Simulation summary

Be₂CdZn₂S₅ [#160], on the lattice of Be2CdZn2Se5 / DFT-PBEsol (remark: without LO-TO splitting) / highest phonon wavenumber at q = 0 (without LO–TO splitting): 543 cm-1
rutile VO2 [P42/mnm], +1.5% biaxial strain in the (110) plane, other dimensions held / SevenNet-0 (machine-learned potential) / lowest zone-centre optic mode frequency (negative when imaginary): -127.5 cm-1
Sr₂CaWO₆ [#12] / DFT-r2SCAN / crystal density: 5.922 g/cc / average nearest-neighbor distance: 2.074 angstrom / a: 9.970 angstrom / cell length b: 5.790 angstrom / unit-cell parameter c: 5.857 angstrom / β angle of the conventional unit cell: 124.8 °
MgZn₄SSe₄ [#119], +1% uniaxial strain along [001] / optB88-vdW / elastic strain energy: 0.387 meV/atom / tension-positive uniaxial stress: 0.434 GPa
RbGaSbH [#156] / HSEsol / computed band gap E_g: 1.28 eV
Cs₃KI₄ [#65] / DFT-HSE06 / computed band gap E_g: 4.79 eV
bronze-phase titanium dioxide, +0.5% uniaxial strain along [001] / DFT-r2SCAN / first-shell O bond distance (max.): 2.141 angstrom / average lateral strain: -0.160 %
WRu [#51] / DFT-r2SCAN / volume: 14.7 Å^3/atom
Pd2PtSn [P4/mmm], -1.5% biaxial strain in the (001) plane / rVV10 / lowest zone-centre optic mode frequency (negative when imaginary): 87.95 cm-1
MgSiN₂ (magnesium silicon nitride) [#156] / DFT-PBEsol / bulk elastic modulus: 159 GPa [lab value: MgSiN2 (Pna21): bulk modulus = 184 GPa (powder)]
LiScSnPbO₆ [#146] / MGGAC (remark: doubtful) / direction-averaged hole mass m_h (harmonic mean): 2.576 m_0
ScRh₂NiB [#123], +1.5% biaxial strain in the (110) plane / DFT-r2SCAN / electronic density of states near the Fermi level (within about 0.2 eV): 0.059 states/eV per atom / elastic strain energy: 6.173 meV/atom / average in-plane stress (σ_xx + σ_yy)/2 (tensile > 0): 5.004 GPa